Computed values

We ran GGA-PBEsol on trigonal CdMgS2 in No. 156 and found that its enthalpy of formation is -1.03 eV atom⁻¹.
We ran BEEF-vdW on Pd2AgCu3 in P4/mmm and found that its volume is 14.5 A^3/atom.
When Ba2Ir3O8 in C2/m (-1.2% biaxial strain in the (001) plane) is calculated with r²SCAN, the first-shell Ir bond distance (max.) is 2.107 angstrom and the (001) out-of-plane strain is 1.209 %.
We ran GGA-PBEsol on CuIF6 in R-3 and found that its volume is 17.2 A^3/atom.
We ran GGA-PBEsol on tetragonal Cu3Ti2 in No. 139 (+1% biaxial strain in the (001) plane) and found that its a-axis lattice constant is 3.122 angstrom, its cell parameter along the c axis is 13.81 angstrom, its density ρ is 7.068 g/cm³, its nearest-neighbor distance averaged over all atoms is 2.583 angstrom, its shortest Cu nearest-neighbour distance is 2.533 angstrom and its first-shell Cu bond distance (max.) is 3.122 angstrom. In experiments on unstrained Cu3Ti2 (I4/mmm), a = 3.13, c = 13.95 Å.
We ran r2SCAN0 on rhombohedral HgPb3S2Se2 in No. 160 and found that its calculated bandgap energy is 2.06 eV.
We ran LDA on orthorhombic Zn5Au in No. 65 and found that its mean density of states in a window of roughly ±0.2 eV centred on EF is 0.286 states/eV per atom.
When trigonal Ge3S5Te in No. 156 is calculated with r2SCAN+D3(BJ), the enthalpy of formation is -0.25 eV atom⁻¹.
When orthorhombic InScYN3 in No. 44 is calculated with LDA (VWN) (remark: doubtful), the orientationally averaged effective hole mass (harmonic average) is 0.616 m_0.
When Nb3In in P63/mmc is calculated with r²SCAN, the reflectance at 589 nm is 57.06 %, the index of refraction at 589 nm is 4.083, the 589 nm extinction coefficient is 3.492, the index of refraction at 193 nm is 1.707 and the 193 nm extinction coefficient is 2.315.
When orthorhombic Pd6Sc3Lu2Y in No. 71 (-1% uniaxial strain along [001]) is calculated with BEEF-vdW, the mean density of states in a window of roughly ±0.4 eV centred on EF is 0.698 states/eV per atom.
When rhombohedral Al4RhRu2 in No. 166 is calculated with MACE-MPA-0 (machine-learned potential), the single-crystal elastic constant C44 is 41.34 GPa, the νH is 0.322, the polycrystalline longitudinal sound velocity is 6.161 km s⁻¹, the transverse elastic wave velocity in the polycrystal is 3.157 km s⁻¹ and the θD from elastic constants is 427.8 K.
When MoSe3 in Imma is calculated with r²SCAN, the density ρ is 6.023 g/cm³, the nearest-neighbor distance averaged over all atoms is 2.491 angstrom, the a-axis lattice constant is 7.077 angstrom, the unit-cell edge length b is 8.649 angstrom, the cell parameter along the c axis is 5.998 angstrom and the mean distance between the Se site and its first-shell neighbors is 2.492 angstrom.
When Ti2ZnN in P63/mmc (+1% biaxial strain in the (0001) plane) is calculated with r²SCAN, the volume is 13.2 A^3/atom.
When monoclinic SbAs3Se6 in No. 11 is calculated with rev-vdW-DF2, the orientationally averaged effective hole mass (harmonic average) is 0.512 m_0.
We ran HSE06 on tetragonal Sn2In4FeSc2 in No. 139 and found that its calculated bandgap energy is 0.00 eV.
When trigonal PbCa2Cl6 in No. 162 (+0.75% biaxial strain in the (0001) plane) is calculated with SOGGA11-X, the calculated bandgap energy is 6.63 eV.
We ran HSE06 on hexagonal Ru3Zr3Si2Ge in No. 190 and found that its mean density of states in a window of roughly ±0.4 eV centred on EF is 0.353 states/eV per atom.
We ran OFR2 on tetragonal Ru5Mo2Nb3 in No. 123 and found that its mean density of states in a window of roughly ±0.2 eV centred on EF is 1.113 states/eV per atom.
When trigonal ZnHg5S4Te2 in No. 156 is calculated with Stillinger-Weber (force field), the volume is 26.5 A^3/atom.
When monoclinic Ag5SbS4 in No. 12 (-1% uniaxial strain along [100]) is calculated with r²SCAN, the volume is 20.1 A^3/atom. In experiments on unstrained Ag5SbS4 (Cmc21), the volume is 20.80 Å³/atom (diffraction).
When ZnHf4In5 in P4/mmm is calculated with GGA-PBEsol (remark: without LO-TO splitting), the highest-frequency Γ mode without LO–TO splitting is 167 cm⁻¹.
We ran r²SCAN on orthorhombic MoAs2 in No. 36 (+1% biaxial strain in the (001) plane) and found that its volume is 17.3 A^3/atom. Experiment gives unstrained MoAs2 (C2) a volume of 16.77 Å³/atom (diffraction).
We ran LDA on trigonal Al5Pt in No. 164 and found that its calculated bandgap energy is 0.00 eV.